With PBE+D3(BJ), we obtain for trigonal Te [P3_121] (at 3 GPa) a minimum optical phonon frequency ω_min at the Γ point (imaginary modes negative) of 81.95 1/cm.

Calculations on NbWMo2S8 [Pmm2] with PBE+D3(BJ) yield a lattice parameter a of 3.191 Å, a lattice parameter b of 11.93 Å, a c-axis length of 5.532 Å, a density of 5.719 g/cm^3, a mean distance to the closest neighbouring atom of 2.408 Å and a minimum distance from S to its nearest neighbors of 2.404 Å.

With PBEsol+D3(BJ), we obtain for tetragonal GaCa2CuSe4 [I-42m] a harmonic average of the effective mass of holes over crystal directions of 1.825 m_e.

Calculations on rhombohedral Sn2ZnSrO6 [R3] with DFT (PBEsol) yield a V/N of 12.8 Å^3/atom.

Calculations on tetragonal BiRb6As [P4/mmm] (at 1.5 GPa) with PBE+D3(BJ) (remark: doubtful) yield a harmonic average of the effective mass of holes over crystal directions of 0.882 m_e.

With DFT (PBE), we obtain for rhombohedral ZnNiSe2 [R-3m] (-0.8% biaxial strain in the (0001) plane) a lattice parameter a of 3.602 Å, a c-axis length of 18.43 Å, a density of 6.785 g/cm^3, a mean distance to the closest neighbouring atom of 2.536 Å, a minimum distance from Zn to its nearest neighbors of 2.696 Å and a maximum distance from Zn to its first-shell neighbors of 2.696 Å.

With optB88-vdW, we obtain for Hf2CN [Cm] (remark: doubtful: it includes the strain energy of another functional's geometry) an E_form of -1.40 eV per atom.

Calculations on orthorhombic SnAl2O5 [Cmcm] (+0.8% biaxial strain in the (001) plane) with DFT (PBEsol) (remark: doubtful) yield a harmonic average of the effective mass of holes over crystal directions of 1.373 m_e.

With DFT (PBEsol), we obtain for cubic MnKH3 [Pm-3m] (spins alternating (111) planes) a density of 2.767 g/cm^3 and a mean distance to the closest neighbouring atom of 2.099 Å.

With PET-OMat-S (machine-learned potential), we obtain for Ti4GeSi7 [C2] (+3% uniaxial strain along [001]) a V/N of 14.7 Å^3/atom.

Calculations on orthorhombic Cr3Dy3B [Fdd2] with DFT (PBE) yield a V/N of 18.7 Å^3/atom.

With r2SCAN+D3(BJ), we obtain for hexagonal HgO [P3_121] an energy difference ΔE with respect to the Pnma phase of 2.65 meV atom⁻¹.

Calculations on hexagonal SnPt6Si2 [P-62m] with PET-OMAD-S (machine-learned potential) yield a V/N of 15.4 Å^3/atom.

Calculations on scheelite HfGeO4 with GLLB-SC yield an electron effective mass m* of 0.48 m_e.

With MACE-MPA-0 (machine-learned potential), we obtain for LiNb2O5 [Cmcm] a V/N of 13.1 Å^3/atom.

Calculations on a 2D slab of BN (-2.4% uniaxial strain along a shortest lattice vector) with HSEsol yield a calculated smallest direct gap of 6.135 eV.

Calculations on W2S3Se [P3m1] with PBE+D3(BJ) yield a calculated smallest direct gap of 1.129 eV.

With HSE06 hybrid DFT, we obtain for ZnTe [F-43m] (-1% biaxial strain in the (111) plane) a calculated smallest direct gap of 1.875 eV. In experiments on unstrained ZnTe (F-43m), the band gap is 2.26 eV.

With DFT (PBE), we obtain for rhombohedral Zn3Mg5S8 [R3m] (at 10 GPa) a calculated smallest direct gap of 1.098 eV.

With vdW-DF-C09, we obtain for Na2BiNbO6 [R3] an electron effective mass m* of 0.74 m_e.

Calculations on tetragonal Zr2SrBaO6 [P4/mmm] with DFT (PBEsol) (remark: doubtful: it includes the strain energy of another functional's geometry) yield an E_form of -3.39 eV per atom.

With MACE-MPA-0 (machine-learned potential), we obtain for Mg4S3Te [P3m1] an E_form of -1.25 eV per atom.

With r2SCAN meta-GGA, we obtain for c-BP a V/N of 11.6 Å^3/atom. In experiments on it, the volume is 11.77 Å³/atom (diffraction).

With DFT (PBE), we obtain for cubic Cd3ZnO4 [P-43m] (-1% biaxial strain in the (001) plane) a V/N of 15.5 Å^3/atom.

With r2SCAN+D3(BJ), we obtain for Mo4S4SeTe3 [Pm] (+1% biaxial strain in the (001) plane) a lattice parameter a of 5.752 Å, a lattice parameter b of 3.348 Å, a c-axis length of 13.58 Å, a density of 6.186 g/cm^3, a mean distance to the closest neighbouring atom of 2.491 Å and a minimum distance from Se to its nearest neighbors of 2.546 Å.

With DFT (PBE), we obtain for tetragonal CuZrSi2 [P4/nmm] (-1% biaxial strain in the (001) plane) a minimum optical phonon frequency ω_min at the Γ point (imaginary modes negative) of 139.2 1/cm.

Calculations on orthorhombic Al2ScLaO6 [Imm2] (at 1.5 GPa) with DFT (PBEsol) yield a minimum optical phonon frequency ω_min at the Γ point (imaginary modes negative) of -125.5 1/cm, an average electronic part of the relative permittivity of 4.624 and an isotropically averaged refractive index n(λ → ∞) of 2.150.

Calculations on orthorhombic Cd4MgTe5 [Imm2] with DFT (PBE) yield a lattice parameter a of 4.670 Å, a lattice parameter b of 23.32 Å, a c-axis length of 6.589 Å, a density of 5.147 g/cm^3, a mean distance to the closest neighbouring atom of 2.846 Å and a minimum distance from Cd to its nearest neighbors of 2.864 Å.

With SCAN, we obtain for tetragonal Ru8Nb4TaTi3 [P4mm] a N(E) within ~0.4 eV of EF of 0.701 states/eV per atom.

With SevenNet-0 (machine-learned potential), we obtain for cubic SnAg4Mg [F-43m] a minimum optical phonon frequency ω_min at the Γ point (imaginary modes negative) of -33.69 1/cm.

With DFT (PBE), we obtain for monoclinic Ti3HfO8 [P2/c] (P2/c order with 50% unlike pairs) (remark: doubtful: it includes the strain energy of another functional's geometry) an E_form of -3.16 eV per atom.

With MACE-MPA-0 (machine-learned potential), we obtain for trigonal PbCdSeTe [P3m1] a V/N of 38.0 Å^3/atom.